DFT results

Compound; Space group; System; Functional; Remark; Result; observed
tetragonal Li2GaBS4; I-4, #82; -; DFT (PBEsol); -; formation energy -0.9 eV per atom; -
defect chalcopyrite CdIn2Te4; I-4; at 3 GPa; DFT (PBEsol); without LO-TO splitting; highest zone-center phonon 190 cm⁻¹; CdIn2Te4 (I-42m) at ambient pressure: highest zone-centre phonon = 169 cm⁻¹ (infrared reflectivity)
HfAuMg2; F-43m; -; SevenNet-l3i5 (machine-learned potential); -; "shear modulus (Hill average) 12.15 GPa; Young's modulus (Hill average) 34.90 GPa; elastic constant C11 92.65 GPa; elastic constant C12 89.66 GPa; elastic constant C44 33.68 GPa; Poisson's ratio (Hill average) 0.436"; -
triclinic AuN2Te; P-1, #2; -; HSE06+D3(BJ); doubtful; hole mass (harmonic mean over directions) 1.840 m_e; -
orthorhombic Mg3SSeTe; Imm2, #44; -; r2SCAN0; -; calculated band gap 3.8 eV; -
monoclinic Sn2SeS; Cm, #8; -; hybrid DFT (HSE06); -; calculated band gap 1.1 eV; -
TiAgCu4; F-43m; -; r2SCAN+SOC; -; density of states within about 0.2 eV of the Fermi level 0.656 states/eV per atom; -
tetragonal Sr4SSe3; P4/mmm, #123; -; DFT-LDA; -; formation energy -2.2 eV per atom; -
trigonal Pd2In3; P-3m1, #164; -; MACE-MPA-0 (machine-learned potential); -; volume 21 Å³ per atom; -
cubic Fr2TlInBr6; Fm-3m, #225; -; PBEsol+D3(BJ)-ATM+SOC; without LO-TO splitting; highest zone-center phonon 178 cm⁻¹; -
rhombohedral RuAuF6; R-3, #148; -; r2SCAN+rVV10; "not the ground state; doubtful: the gap is so narrow that the bands may be inverted"; electron effective mass 2.31 electron masses; -
CdZnSeTe; P3m1; -; DFT (PBEsol); without LO-TO splitting; highest zone-center phonon 221 cm⁻¹; -
tetragonal BeTe (beryllium telluride); P42/mnm, #136; at 1 GPa; DFT (r2SCAN); -; change in volume -1.762 %; -
tetragonal MoRu2Ni; P4/mmm, #123; -; MACE-MPA-0 (machine-learned potential); -; volume 13 Å³ per atom; -
hexagonal KBC; P63/mmc, #194; -; vdW-DF3-opt1; -; lowest optical phonon at the zone centre (negative if imaginary) 105.2 cm⁻¹; -
rhombohedral Pb2HgSnSe4; R-3m, #166; -; PET-OMat-S (machine-learned potential); doubtful: the cell is unstable against strain in DFT; "elastic constant C11 40.56 GPa; elastic constant C12 66.24 GPa; elastic constant C13 39.69 GPa; elastic constant C33 66.70 GPa; elastic constant C44 -26.95 GPa"; -
tetragonal MgHgTe2; P-4m2, #115; +1% biaxial strain in the (001) plane, other dimensions held; PET-OMat-S+D3(BJ) (machine-learned potential); -; "energy relative to the unstrained cell 1.679 meV/atom; mean in-plane stress, positive in tension 0.780 GPa"; -
hexagonal Ir5In; P-62m, #189; -; revTPSS; -; density of states within about 0.2 eV of the Fermi level 0.921 states/eV per atom; -
Hg4MgSe4Te; Imm2; -; HISS; -; calculated smallest direct gap 0.627 eV; -
monoclinic Ba2MgIn3; Cm, #8; -0.75% biaxial strain in the (001) plane; DFT (r2SCAN); -; lowest optical phonon at the zone centre (negative if imaginary) 56.53 cm⁻¹; -
tetragonal AgCuIn2Te4; I-42m, #121; -; DFT (r2SCAN); -; volume 32 Å³ per atom; -
rhombohedral SrSb2SnO6; R3, #146; +4.5% uniaxial strain along [0001]; DFT (PBEsol); -; "energy relative to the unstrained cell 2.236 meV/atom; uniaxial stress, positive in tension 0.997 GPa"; -
hexagonal Ni3Sn; P63/mmc, #194; -; PBEsol+SOC; -; volume 12 Å³ per atom; volume = 12.89 Å³/atom (diffraction)
cubic Ba2CdH6; Fm-3m, #225; -; r2SCAN+D3(BJ); doubtful; electron effective mass 0.47 electron masses; -